1. C6H2N3Cl3 (P2_1): r²SCAN+rVV10 cell volume per atom 13.9 Å^3/atom [experiment: volume 14.43 Å³/atom (80 K, diffraction)]